cubic GeC7 (P-43m, No. 215) / DFT-PBE / calculated density: 4.491 g/cm3 / average nearest-neighbor distance: 1.656 Å / a-axis lattice constant: 3.870 Å / average distance from C to its 4 nearest neighbors: 1.659 Å / average distance from Ge to its 4 nearest neighbors: 1.825 Å
rhombohedral Al8As3PSb4 (R3m, No. 160) / DFT-PBEsol / calculated density: 3.874 g/cm3 / average nearest-neighbor distance: 2.492 Å / a-axis lattice constant: 8.335 Å / c-axis lattice parameter: 20.49 Å / average distance from As to its 4 nearest neighbors: 2.509 Å / average distance from P to its 4 nearest neighbors: 2.450 Å
MgPb4SnSe6 (P2/m) / DFT-PBE / calculated density: 7.098 g/cm3 / average nearest-neighbor distance: 2.971 Å / a-axis lattice constant: 7.451 Å / lattice parameter b: 4.295 Å / c-axis lattice parameter: 10.57 Å / β (conventional cell): 90.13 deg
KRb3Ta4O12 (Cm) / DFT-PBEsol / calculated density: 6.157 g/cm3 / average nearest-neighbor distance: 2.079 Å / a-axis lattice constant: 9.620 Å / lattice parameter b: 8.486 Å / c-axis lattice parameter: 8.038 Å / β (conventional cell): 95.32 deg
Al5GaAs4Sb2 (P1) / DFT-PBE / calculated density: 4.035 g/cm3 / average nearest-neighbor distance: 2.517 Å / a-axis lattice constant: 7.220 Å / lattice parameter b: 7.224 Å / c-axis lattice parameter: 7.224 Å / average distance from Ga to its 4 nearest neighbors: 2.559 Å
monoclinic ordered CoGe0.25Si0.75 (Pm, No. 6) / DFT-PBEsol / calculated density: 7.005 g/cm3 / average nearest-neighbor distance: 2.270 Å / a-axis lattice constant: 5.313 Å / lattice parameter b: 2.929 Å / c-axis lattice parameter: 5.980 Å / β (conventional cell): 90.09 deg
ScInAlGaN4 (P2/m) / DFT-PBEsol / calculated density: 6.243 g/cm3 / average nearest-neighbor distance: 2.134 Å / a-axis lattice constant: 5.326 Å / lattice parameter b: 3.087 Å / c-axis lattice parameter: 5.365 Å / β (conventional cell): 109.5 deg
monoclinic TaNbW2S5O3 (Cm, No. 8) / DFT-r2SCAN / calculated density: 7.269 g/cm3 / average nearest-neighbor distance: 2.154 Å / a-axis lattice constant: 7.212 Å / lattice parameter b: 8.450 Å / c-axis lattice parameter: 6.372 Å / β (conventional cell): 90.91 deg
orthorhombic MgSiN2 (Pna21) / DFT-PBEsol / calculated density: 3.132 g/cm3 / average nearest-neighbor distance: 1.827 Å / a-axis lattice constant: 5.277 Å / lattice parameter b: 6.470 Å / c-axis lattice parameter: 4.994 Å / average distance from Si to its 4 nearest neighbors: 1.753 Å; vs measured: density 3.12 g/cm³ (X-ray density, X-ray powder diffraction), a = 5.271, b = 6.469, c = 4.984 Å (10 K, time-of-flight neutron powder diffraction, on the paper's own axes)
triclinic Al4B4AsP5Sb2 (P1, No. 1) / DFT-PBEsol / calculated density: 3.731 g/cm3 / average nearest-neighbor distance: 2.121 Å / a-axis lattice constant: 6.397 Å / lattice parameter b: 6.979 Å / c-axis lattice parameter: 7.442 Å / mean As NN distance: 2.078 Å
rhombohedral AlScO3 (R32, No. 155) / DFT-PBEsol / calculated density: 3.959 g/cm3 / average nearest-neighbor distance: 1.956 Å / a-axis lattice constant: 5.068 Å / c-axis lattice parameter: 13.57 Å / average distance from Al to its 6 nearest neighbors: 1.952 Å; vs measured: AlScO3 (perovskite, Pnma): density 4.28 g/cm³
TiSnSi2O8 (P3m1) / DFT-r2SCAN / calculated density: 2.270 g/cm3 / average nearest-neighbor distance: 1.651 Å / a-axis lattice constant: 5.666 Å / c-axis lattice parameter: 9.227 Å / average distance from Si to its 4 nearest neighbors: 1.614 Å / average distance from Sn to its 4 nearest neighbors: 1.897 Å
Fe2P-type CoNiP / DFT-PBE / calculated density: 7.598 g/cm3 / average nearest-neighbor distance: 2.223 Å / a-axis lattice constant: 5.822 Å / c-axis lattice parameter: 3.319 Å / average distance from Ni to its 4 nearest neighbors: 2.216 Å / average distance from Co to its 4 nearest neighbors: 2.404 Å
trigonal Ba2SrSn3O9 (P-3m1, No. 164) / DFT-r2SCAN / calculated density: 6.861 g/cm3 / average nearest-neighbor distance: 2.222 Å / a-axis lattice constant: 5.819 Å / c-axis lattice parameter: 7.119 Å / average distance from Ba to its 12 nearest neighbors: 2.917 Å / average distance from Sr to its 12 nearest neighbors: 2.891 Å
CrMo2B12 (Immm) / DFT-PBEsol / calculated density: 5.139 g/cm3 / average nearest-neighbor distance: 1.844 Å / a-axis lattice constant: 4.884 Å / lattice parameter b: 5.671 Å / c-axis lattice parameter: 8.717 Å / average distance from Cr to its 12 nearest neighbors: 2.201 Å
corundum-type Ti2O3 (R-3c) / DFT-PBEsol / calculated density: 4.692 g/cm3 / average nearest-neighbor distance: 1.999 Å / a-axis lattice constant: 5.040 Å / c-axis lattice parameter: 13.88 Å / average distance from Ti to its 6 nearest neighbors: 2.027 Å; vs measured: density 4486 kg/m³, or 4.486 g/cm³ (corundum type), a = 5.155, c = 13.61 Å (corundum)
trigonal Hf3MoW2C3N3 (P31m, No. 157) / DFT-PBEsol / calculated density: 13.58 g/cm3 / average nearest-neighbor distance: 2.199 Å / a-axis lattice constant: 5.145 Å / c-axis lattice parameter: 5.746 Å / average distance from Mo to its 6 nearest neighbors: 2.181 Å / average distance from W to its 6 nearest neighbors: 2.170 Å
Ag3Ir (Pm-3m) / DFT-PBEsol / calculated density: 13.52 g/cm3 / average nearest-neighbor distance: 2.819 Å / a-axis lattice constant: 3.987 Å / average distance from Ir to its 12 nearest neighbors: 2.819 Å / average distance from Ag to its 12 nearest neighbors: 2.819 Å
orthorhombic ordered Ta0.5Nb0.5B2 (Immm, No. 71) / DFT-PBE / calculated density: 9.486 g/cm3 / average nearest-neighbor distance: 2.008 Å / a-axis lattice constant: 3.106 Å / lattice parameter b: 5.373 Å / c-axis lattice parameter: 6.652 Å / average distance from Ta to its 12 nearest neighbors: 2.445 Å
Ba4Zr2HfPbO12 (I4/mmm) / DFT-r2SCAN / calculated density: 7.254 g/cm3 / average nearest-neighbor distance: 2.266 Å / a-axis lattice constant: 5.965 Å / c-axis lattice parameter: 16.85 Å / average distance from Pb to its 6 nearest neighbors: 2.154 Å / average distance from Hf to its 6 nearest neighbors: 2.074 Å
orthorhombic WHfO4 (Pmmm, No. 47) / DFT-r2SCAN / calculated density: 9.914 g/cm3 / average nearest-neighbor distance: 2.028 Å / a-axis lattice constant: 3.052 Å / lattice parameter b: 6.829 Å / c-axis lattice parameter: 6.852 Å / average distance from Hf to its 6 nearest neighbors: 2.056 Å
monoclinic In4Ga2As3Sb3 (Cm, No. 8) / DFT-PBE / calculated density: 5.360 g/cm3 / average nearest-neighbor distance: 2.649 Å / a-axis lattice constant: 23.01 Å / lattice parameter b: 4.425 Å / c-axis lattice parameter: 7.664 Å / β (conventional cell): 109.2 deg
monoclinic VMo3Te2S6 (Pm, No. 6) / r2SCAN+D3(BJ) / calculated density: 5.478 g/cm3 / average nearest-neighbor distance: 2.436 Å / a-axis lattice constant: 5.950 Å / lattice parameter b: 3.220 Å / c-axis lattice parameter: 12.66 Å / β (conventional cell): 100.7 deg
rhombohedral Hf2Ti6C5 (R-3m, No. 166) / DFT-r2SCAN / calculated density: 6.933 g/cm3 / average nearest-neighbor distance: 2.139 Å / a-axis lattice constant: 6.230 Å / c-axis lattice parameter: 15.05 Å / average distance from Hf to its 3 nearest neighbors: 2.223 Å / average distance from Ti to its 3 nearest neighbors: 2.135 Å
InAlSTe (C2) / DFT-PBE / calculated density: 4.175 g/cm3 / average nearest-neighbor distance: 2.587 Å / a-axis lattice constant: 10.78 Å / lattice parameter b: 8.579 Å / c-axis lattice parameter: 6.447 Å / β (conventional cell): 126.4 deg
orthorhombic Sn2TiSiO8 (Immm, No. 71) / DFT-PBE / calculated density: 5.583 g/cm3 / average nearest-neighbor distance: 1.893 Å / a-axis lattice constant: 6.109 Å / lattice parameter b: 6.543 Å / c-axis lattice parameter: 6.567 Å / average distance from Si to its 6 nearest neighbors: 1.845 Å
triclinic Ge2PbSiN4O2 (P1, No. 1) / DFT-PBEsol / calculated density: 5.302 g/cm3 / average nearest-neighbor distance: 1.779 Å / a-axis lattice constant: 5.197 Å / lattice parameter b: 5.619 Å / c-axis lattice parameter: 5.645 Å / average distance from Si to its 4 nearest neighbors: 1.717 Å
trigonal In3GaAs2Sb2 (P3m1, No. 156) / DFT-PBE / calculated density: 5.335 g/cm3 / average nearest-neighbor distance: 2.665 Å / a-axis lattice constant: 4.448 Å / c-axis lattice parameter: 14.67 Å / average distance from Ga to its 4 nearest neighbors: 2.666 Å / average distance from In to its 4 nearest neighbors: 2.757 Å
Mg3CdS4 (C2/m) / DFT-r2SCAN / calculated density: 3.560 g/cm3 / average nearest-neighbor distance: 2.614 Å / average distance from Cd to its 6 nearest neighbors: 2.693 Å
cubic Nb4C3N (Pm-3m, No. 221) / DFT-PBEsol / calculated density: 8.043 g/cm3 / average nearest-neighbor distance: 2.216 Å / a-axis lattice constant: 4.432 Å / average distance from C to its 6 nearest neighbors: 2.216 Å / average distance from N to its 6 nearest neighbors: 2.216 Å
InAlO3 (R3c) / DFT-PBEsol / calculated density: 6.177 g/cm3 / average nearest-neighbor distance: 1.934 Å / a-axis lattice constant: 5.147 Å / c-axis lattice parameter: 13.34 Å / average distance from Al to its 6 nearest neighbors: 1.939 Å
trigonal KTlTiF6 (P3m1, No. 156) / DFT-r2SCAN / calculated density: 4.862 g/cm3 / average nearest-neighbor distance: 2.096 Å / a-axis lattice constant: 5.830 Å / c-axis lattice parameter: 4.702 Å / average distance from K to its 12 nearest neighbors: 2.953 Å / average distance from Tl to its 12 nearest neighbors: 2.959 Å